MoO(P$_2$O$_7$) (space group P1, no. 1)
functional: r2SCAN+U
volume: 13.8 Å³/atom

La$_7$Pt$_9$Bi$_2$ (space group Cmmm, no. 65)
functional: DFT (PBE)
volume: 24.8 Å³/atom

CuTiSbTe$_2$ (space group P$\bar{3}$m1, no. 164)
functional: DFT (r2SCAN)
volume: 25.8 Å³/atom

PaTe$_3$ (space group Cmcm, no. 63)
functional: rev-vdW-DF2
volume: 29.1 Å³/atom

tetragonal Cu$_2$CdGeSe$_4$
functional: DFT (r2SCAN)
volume: 23.1 Å³/atom

Co$_4$Rh (space group I4/m, no. 87)
functional: DFT (r2SCAN)
volume: 11.6 Å³/atom

Sr3GdMn2O8 (space group Amm2)
functional: DFT (r2SCAN)
volume: 12.8 Å³/atom

NiAs-type MoN (space group P6$_3$/mmc, no. 194), no spin
functional: DFT (r2SCAN)
volume: 10.0 Å³/atom
lab value: MoN (P63mc): volume = 10.01 Å³/atom (diffraction)

SnBr$_2$ (space group P4$_3$22, no. 95)
functional: r2SCAN+rVV10
volume: 35.4 Å³/atom

AgAuS (space group Cc, no. 9)
functional: r2SCAN+rVV10
volume: 19.7 Å³/atom

NaSi$_2$B$_{12}$O$_5$ (space group C2/m, no. 12)
functional: r2SCAN+rVV10
volume: 8.9 Å³/atom

CsCr$_3$O$_8$ (space group P$\bar{3}$m1, no. 164)
functional: r2SCAN+U
volume: 17.1 Å³/atom
lab value: CsCr3O8 (Pnma): volume = 15.12 Å³/atom (diffraction)

CsRbAgBr$_3$ (space group Cmcm, no. 63)
functional: HSEsol
volume: 35.1 Å³/atom

Pb$_3$O$_2$S (space group I4/mmm, no. 139)
functional: DFT (r2SCAN)
volume: 31.2 Å³/atom

K$_2$NaGaH$_6$ (space group Fm$\bar{3}$m, no. 225)
functional: DFT (r2SCAN)
volume: 13.1 Å³/atom

VF$_2$ (space group Pa$\bar{3}$, no. 205)
functional: DFT (PBE)
volume: 11.6 Å³/atom
lab value: VF2 (P42/mnm): volume = 12.44 Å³/atom (diffraction)

Li2B2O3F2 (space group P21)
functional: DFT (r2SCAN)
volume: 8.5 Å³/atom

Cu$_2$SiS$_3$ (space group Cmc2$_1$, no. 36)
functional: hybrid DFT (HSE06)
volume: 17.9 Å³/atom

SmAg4In3 (space group Im-3m)
functional: DFT (r2SCAN)
volume: 21.8 Å³/atom

LuAuTe2 (space group P3m1)
functional: r2SCAN+rVV10
volume: 30.6 Å³/atom

LiHfPtZn (space group F$\bar{4}$3m, no. 216)
functional: DFT (r2SCAN)
volume: 15.6 Å³/atom

Cs$_2$RhAsH$_6$ (space group P$\bar{3}$m1, no. 164)
functional: DFT (r2SCAN)
volume: 19.1 Å³/atom

Ga2CrAsTe3 (space group P3m1)
functional: r2SCAN+rVV10
volume: 26.8 Å³/atom

Ra$_2$VWO$_6$ (space group Fm$\bar{3}$m, no. 225)
functional: r2SCAN+U
volume: 14.0 Å³/atom

Mn$_2$PdH$_2$ (space group I4/mmm, no. 139)
functional: DFT (r2SCAN)
volume: 9.6 Å³/atom

SbAsTeS (space group P21/m)
functional: vdW-DF-cx
volume: 25.9 Å³/atom

NaAgF$_2$ (space group P6$_3$/mmc, no. 194)
functional: r2SCAN+U
volume: 15.0 Å³/atom

Rh$_2$GaBi (space group P6$_3$/mmc, no. 194)
functional: DFT (r2SCAN)
volume: 17.4 Å³/atom

MgPtAu$_2$O$_4$ (space group P2/m, no. 10)
functional: DFT (r2SCAN)
volume: 12.9 Å³/atom

Ta5MoAu2 (space group P-4m2)
functional: r2SCAN+rVV10
volume: 17.2 Å³/atom

Y3Pd2 (space group C2/m)
functional: DFT (r2SCAN)
volume: 24.8 Å³/atom

Li$_2$Ta$_2$AlN$_2$ (space group P6$_3$/mmc, no. 194)
functional: DFT (r2SCAN)
volume: 11.4 Å³/atom